First-principles data

crystal & space group & case & method & remark & result & experiment \\
\hline
Y$_2$Sc$_2$GaN$_5$ & C2/m, monoclinic & - & DFT (PBEsol) & - & electron effective mass 0.30 m0 & - \\
boron monophosphide (BP) & R3m, rhombohedral & - & r2SCAN+rVV10 & - & cell volume per atom 16.5 Å³ per atom & BP (F-43m): volume = 11.77 Å³/atom (diffraction) \\
rhombohedral chromium(III) bromide & - & - & DFT (PBE) & - & calculated electronic band gap 1.41 eV & optical gap = 1.68 eV (4.2 K, optical absorption) \\
TiPtS$_4$ & P-3m1, trigonal & - & optB88-vdW & - & arithmetic mean of the Voigt and Reuss shear moduli 29.86 GPa; Young's modulus E in the Hill approximation 73.64 GPa; elastic modulus C$_{11}$ 157.8 GPa; elastic modulus C$_{12}$ 43.54 GPa; elastic modulus C$_{13}$ 19.84 GPa; elastic modulus C$_{33}$ 37.35 GPa & - \\
GeSiO4 & Cmmm & +2% uniaxial strain along [001] & GW (G0W0@PBE) & - & calculated electronic band gap 5.11 eV & - \\
Ga$_4$PAs$_3$ & Pc, monoclinic & under biaxial strain of +2% in the (010) plane & r2SCAN meta-GGA & - & electron effective mass 0.06 m0 & GaP0.25As0.75 (alloy, F-43m): electron mass = 0.15 m_e (5.7e+18 carriers per cm³, 300 K, n-type, reflectivity and Faraday rotation) \\
SnTi$_3$O$_8$ & P-4, tetragonal & - & BLYP & doubtful & electron effective mass 2.46 m0 & - \\
cubic perovskite strontium zirconium oxide & - & - & GW (G0W0@PBEsol) & - & calculated electronic band gap 5.06 eV & - \\
trigonal Ag1 Co1 In1 Pd3 & P3m1, No. 156 & - & MACE-MPA-0 (machine-learned potential) & - & cell volume per atom 16.1 Å³ per atom & - \\
samarium monosulphide (SmS) & Fm-3m, cubic & +1% [110] uniaxial strain & PET-OMat-S (machine-learned potential) & - & cell volume per atom 22.7 Å³ per atom & unstrained SmS (Fm-3m): volume = 23.15 Å³/atom (diffraction) \\
LaCoAl$_2$ & Cmmm, orthorhombic & under biaxial strain of +2% in the (001) plane & DFT (PBE) & - & cell volume per atom 20.5 Å³ per atom & - \\
Ta$_4$NiAl$_{11}$ & C222, orthorhombic & under biaxial strain of +2% in the (001) plane & DFT-LDA & - & maximum first-shell Al–neighbour separation r$_{max}$ 2.937 Å; lattice strain perpendicular to the (001) planes -0.570 % & - \\
Cu2GaAlO4 & P-3m1 & - & MACE-MPA-0+D3(BJ) (machine-learned potential) & - & cell volume per atom 10.6 Å³ per atom & - \\
Ni$_4$Bi$_3$Sb & P-6m2, hexagonal & +3% uniaxial deformation along [1-100], cell otherwise fixed & PET-MAD-S 1.6 (machine-learned potential) & - & energy relative to the unstrained structure 7.783 meV per atom; axial stress under uniaxial loading (tensile positive) 4.339 GPa & - \\
InGa$_3$Se$_4$ & P3m1, trigonal & - & PBE+D3(BJ) & - & E$_{form}$ -0.53 eV/atom & - \\
W2Se3Te & P3m1 & - & HSE06@PBE & - & calculated electronic band gap 1.26 eV & - \\